With DFT-PBEsol, we obtain for In2AlNP2 (No. 44) a V/N of 19.6 A^3/atom.
With DFT-HSE06, we obtain for KAgSe (No. 129) a V/N of 26.5 A^3/atom. In experiments on it, the volume is 25.84 Å³/atom (diffraction).
Calculations on Ba2NiZn (No. 160) with DFT-PBEsol yield a V/N of 33.4 A^3/atom.
Calculations on InGaAl4P2As4 (No. 12) with GFN1-xTB (tight binding) yield a V/N of 17.2 A^3/atom.
With DFT-HSE06, we obtain for ZnO (No. 108) a V/N of 13.4 A^3/atom. In experiments on ZnO (P63mc), the volume is 11.90 Å³/atom (293 K, diffraction).
Calculations on BaAuIn2Ge (No. 107) with DFT (LDA) yield a V/N of 24.3 A^3/atom.
With DFT-PBEsol, we obtain for Zr5Se2S2 (No. 12) a V/N of 20.6 A^3/atom.
Calculations on ZrNiGe (No. 62) with DFT-r2SCAN yield a V/N of 15.5 A^3/atom.
Calculations on AgAu5O4 (No. 12) with MACE-MPA-0 (machine-learned potential) yield a V/N of 17.4 A^3/atom.
With DFT-HSE06, we obtain for KInF3 (No. 148) a V/N of 19.2 A^3/atom.
With MACE-MPA-0 (machine-learned potential), we obtain for Sn2GeSiO8 (C2) a V/N of 18.2 A^3/atom.
With PET-OMat-S (machine-learned potential), we obtain for MgHgS2 (Pna21) a V/N of 24.9 A^3/atom.
Calculations on Li2Y2IBr7 (Cm) with rev-vdW-DF2 yield a V/N of 30.3 A^3/atom.
Calculations on PdAg (No. 187) with r²SCAN-L yield a V/N of 16.4 A^3/atom.
With r²SCAN+rVV10, we obtain for SnGe2Te3 (No. 156) a V/N of 29.0 A^3/atom.
Calculations on U2SO3Cl4 (No. 160) with r²SCAN+D3(BJ) yield a V/N of 21.7 A^3/atom.
With DFT-r2SCAN, we obtain for Hf2CoGe2 (No. 127) a V/N of 16.3 A^3/atom.
With EAM (force field), we obtain for CoPdNi2 (No. 123) a V/N of 12.1 A^3/atom.
Calculations on Cd3Hg3S4Se2 (No. 1) with DFT-r2SCAN yield a V/N of 26.9 A^3/atom.
With DFT-PBEsol, we obtain for MgHg2ZnS4 (R3m) a V/N of 23.0 A^3/atom.
With HISS+SOC, we obtain for Sc6P2As3Sb (No. 12) a V/N of 20.6 A^3/atom.
With DFT-PBEsol, we obtain for AlGaS2Se (No. 9) a V/N of 24.3 A^3/atom.
Calculations on Ba2SrCl6 (No. 71) with DFT-r2SCAN yield a V/N of 31.5 A^3/atom.
With DFT-r2SCAN, we obtain for Rh4Pd (No. 71) a V/N of 13.9 A^3/atom.